Crystal; Space group; Case; Method; Result; observed
Hf3AlBiN2; Pmma; -; DFT-r2SCAN; formation energy -1.0 eV/atom; -
NbO6Ti3; R3, rhombohedral; -; DFT-r2SCAN; theoretical bandgap energy 0.0 eV; -
Ca16Hf15TeO48; P1; -; DFT-r2SCAN; "STH level depth 2.17 eV; self-trapping energy E_ST of a hole 0.82 eV"; -
CoCu11Ni4; P4/mmm, tetragonal; -; DFT-r2SCAN; "mass per unit volume 9.25 g/cm^3; energy relative to competing phases 15 meV per atom; cohesive energy 4.12 eV/atom; density of states at the Fermi energy 0.60 per eV per atom"; -
Hf5N9Y6; R-3m, rhombohedral; dilute limit of O doping; DFT-r2SCAN; "N-site substitutional solution enthalpy of O -7.10 eV; E_sol(O_N) at the solubility limit -0.49 eV; relaxation volume of O on the N site -2.1 Å³"; -
BiS6Y3; C2/m, monoclinic; -; r2SCAN+rVV10; "shear elastic modulus 17 GPa; tensile modulus 44 GPa"; -
Li3(CO3)(OH); P2_1/c, monoclinic; -; HSE06+D3; atomic volume 9 A^3/atom; -
Co3B; Pnma; -; DFT-r2SCAN; atomic volume 9 A^3/atom; volume = 9.54 Å³/atom (diffraction)
Ge2O7Tl2; C2/m, monoclinic; -; DFT-r2SCAN; "shear elastic modulus 35 GPa; tensile modulus 96 GPa"; -
CeCl6Li2; P4_2/mnm, tetragonal; -; DFT-r2SCAN; atomic volume 24 A^3/atom; -
As3Cd2Sr2; C2/m, monoclinic; -; r2SCAN+rVV10; "shear elastic modulus 32 GPa; tensile modulus 81 GPa"; -
O7P2Th; Cmcm, orthorhombic; -; DFT-r2SCAN; atomic volume 18 A^3/atom; -